{"compound": "TiVCoAl (110)", "space_group": "F-43m", "system": "film thickness 6.3 Å", "method": "r2SCAN meta-GGA", "remark": "doubtful", "surface energy per unit area [J/m2]": 2.39}
{"compound": "chalcopyrite CuAlSe2", "system": "Pd substitutional on Al, substituted fraction x = 1/10", "method": "HSE06 hybrid DFT", "calculated widest band gap in the vicinity of the Fermi level [eV]": 1.252, "lab value": "undoped CuAlSe2 (chalcopyrite, I-42d): band gap = 2.65 eV (110 K)"}
{"compound": "ZrCu2In", "space_group": "Fm-3m", "method": "DFT (PBEsol)", "cell volume per atom [A^3/atom]": 15.9, "lab value": "volume = 16.15 Å³/atom (diffraction)"}
{"compound": "LaPd2Rh2Hg", "space_group": "Imm2", "method": "HSE06 hybrid DFT", "remark": "doubtful: it includes the strain energy of another functional's geometry", "ΔEf [eV atom⁻¹]": -0.58}
{"compound": "Cd2HgZn2S5", "space_group": "Cm", "system": "(010) surface, 6.0 Å film", "method": "HSEsol", "calculated minimum vertical band gap [eV]": 2.633}
{"compound": "KHO", "space_group": "P21/c", "system": "Cs substituting for K, 1 in 24", "method": "SCAN+rVV10", "remark": "doubtful: the cells may differ in a second way, such as a distortion that only some of them made, so their differences needn't come from the stated change", "calculated widest band gap in the vicinity of the Fermi level [eV]": 4.210, "calculated energy gap between occupied and unoccupied states [eV]": 4.210}
{"compound": "V4In2CN", "space_group": "P-3m1", "method": "HSE12s", "remark": "doubtful: the cells may differ in a second way, such as a distortion that only some of them made, so their differences needn't come from the stated change", "density of states within about 0.4 eV of the Fermi energy [states/eV per atom]": 0.414}
{"compound": "CsK2Cl3 (010)", "space_group": "Immm", "system": "film thickness 13.1 Å", "method": "HSE06 hybrid DFT", "surface energy per unit area [J/m2]": 0.09}
{"compound": "delta-Mn2GeO4 (010)", "system": "film thickness 9.3 Å", "method": "r2SCAN+rVV10", "remark": "not the ground state", "magnetic moment [μB per atom]": 1.43}
{"compound": "Cs2MnCl6 (110)", "space_group": "Fm-3m", "system": "film thickness 7.2 Å", "method": "HSE06 hybrid DFT", "avg. NN distance rNN [Å]": 2.555, "distance between the top and bottom atomic planes of the slab [Å]": 6.647, "minimum distance between any two atoms [Å]": 2.257}
{"compound": "Nb2Co (101)", "space_group": "I4/mcm", "system": "film thickness 3.8 Å", "method": "PET-OMat-S (machine-learned potential)", "surface energy per unit area [J/m2]": 2.36}
{"compound": "BaAg2Te2 (010)", "space_group": "Pnma", "system": "film thickness 4.6 Å", "method": "DFT (PBEsol)", "avg. NN distance rNN [Å]": 2.834, "distance between the top and bottom atomic planes of the slab [Å]": 3.264, "minimum distance between any two atoms [Å]": 2.714}
{"compound": "In6P4SbAs", "space_group": "C222", "method": "r2SCAN meta-GGA", "ΔEf [eV atom⁻¹]": -0.33}
{"compound": "FeCo5Pd2", "space_group": "P3m1", "method": "DFT (PBEsol)", "stiffness matrix element C13 [GPa]": 132.5, "stiffness matrix element C33 [GPa]": 384.2, "stiffness matrix element C44 [GPa]": 33.80, "largest on-site spin moment [μ_B]": 2.689, "Voigt-Reuss-Hill Poisson ratio ν_VRH": 0.374, "speed of sound (longitudinal, polycrystalline) [km/s]": 5.515}
{"compound": "Cs6BiSbTe6", "space_group": "R3m", "method": "MACE-MPA-0+D3(BJ) (machine-learned potential)", "stiffness matrix element C44 [GPa]": 5.77, "Γ-point frequency of the computational cell's topmost phonon branch [cm⁻¹]": 158.8, "energy relative to the composition-weighted average of Cs3SbTe3 and Cs3BiTe3 in their R3m forms [meV per atom]": 1.134, "Voigt-Reuss-Hill Poisson ratio ν_VRH": 0.249, "speed of sound (longitudinal, polycrystalline) [km/s]": 2.011, "transverse wave speed cT in a polycrystalline solid [km/s]": 1.162}
{"compound": "MgLa3Al2 (110)", "space_group": "P4/mmm", "system": "film thickness 10.6 Å", "method": "DFT (PBEsol)", "surface energy per unit area [J/m2]": 0.92}
{"compound": "Mg2Sn2GeO8", "space_group": "C2/m", "system": "neutral O monovacancy (next to 1 Ge), 26-site supercell, all Δμ = 0 relative to the elemental phases", "method": "HSE06 hybrid DFT", "formation energy E_f [eV]": 4.65}
{"compound": "Ag2ZnCoTeO6", "space_group": "C2", "method": "r2SCAN+rVV10", "remark": "doubtful: it includes the strain energy of another functional's geometry", "energy relative to the composition-weighted average of Ag2Zn2TeO6 and Ag2Co2TeO6 in their C2/m forms [meV per atom]": -0.016}
{"compound": "Mn2RhSe4", "space_group": "P1", "system": "neutral H at an interstitial site, 35-site supercell, all Δμ = 0 relative to the elemental phases", "method": "r2SCAN+rVV10", "remark": "doubtful: it includes the strain energy of another functional's geometry", "formation energy E_f [eV]": 0.70}
{"compound": "MgCd5S2Te4", "space_group": "P1", "system": "In substitutional on Cd (site 4 of 5), substituted fraction x = 1/10", "method": "GAM", "calculated widest band gap in the vicinity of the Fermi level [eV]": 0.352, "calculated energy gap between occupied and unoccupied states [eV]": 0.000}
{"compound": "CdHgTe2", "space_group": "P3m1", "system": "(11-20) surface, 4.6 Å film", "method": "HSE06 hybrid DFT", "calculated VBM–CBM gap [eV]": 2.60}
{"compound": "Nb3AlC2N2", "space_group": "P3m1", "system": "neutral N-on-C antisite defect (site 1 of 2), 32-site supercell, all Δμ = 0 relative to the elemental phases", "method": "HSE06 hybrid DFT", "remark": "doubtful: it includes the strain energy of another functional's geometry", "formation energy E_f [eV]": -1.94}
{"compound": "Hf6PtSe2", "space_group": "P31m", "system": "S substitutional on Se, substituted fraction x = 1/12", "method": "SevenNet-l3i5 (machine-learned potential)", "ΔE_sub [eV]": -0.31}
{"compound": "PdSi3P2", "space_group": "P1", "method": "HSE06 hybrid DFT", "hole effective mass (harmonic mean over directions) [m₀]": 0.279}
{"compound": "HfTiGe4", "space_group": "C2/m", "method": "PET-OMat-S (machine-learned potential)", "cell volume per atom [A^3/atom]": 17.3}
{"compound": "Cu2SiSe4", "space_group": "I-42m", "system": "neutral Cu monovacancy, 35-atom supercell", "method": "r2SCAN meta-GGA", "mean outward relaxation of the nearest neighbours around the defect [Å]": -0.083, "largest host-atom relaxation distance [Å]": 0.086}
{"compound": "PtInF6", "space_group": "C2/m", "system": "sheet, 2 layers", "method": "rVV10", "remark": "doubtful: the average over energy may be far from the value at the Fermi level itself, and can even change the other way", "density of states within about 0.2 eV of the Fermi energy [states/eV per atom]": 0.602}
{"compound": "ZrAg5", "space_group": "C2/m", "method": "HISS", "density of states within about 0.2 eV of the Fermi energy [states/eV per atom]": 0.403}
{"compound": "HfTa4VC4", "space_group": "P2/m", "system": "S substitutional on C (next to 2 Hf, 3 Ta and 1 V), substituted fraction x = 1/16", "method": "r2SCAN+D3(BJ)-ATM", "ΔE_sub [eV]": 1.19}
{"compound": "InPb2I5", "space_group": "Fmmm", "system": "neutral Pb monovacancy (site 2 of 2), 32-site supercell, all Δμ = 0 relative to the elemental phases", "method": "r2SCAN meta-GGA", "remark": "doubtful: the cell's symmetry or starting geometry may have kept it from a lower structure", "formation energy E_f [eV]": 2.92}
{"compound": "Hf4VC5", "space_group": "R-3m", "system": "neutral vanadium-on-Hf antisite defect (site 2 of 2), 30-atom supercell", "method": "MS-PBEl", "density of states within about 0.4 eV of the Fermi energy [states/eV per atom]": 0.271}
{"compound": "Ti5Ge3", "space_group": "P6_3/mcm", "system": "Cd substitutional on Ge, substituted fraction x = 1/12", "method": "DFT (PBEsol)", "density of states within about 0.4 eV of the Fermi energy [states/eV per atom]": 0.761}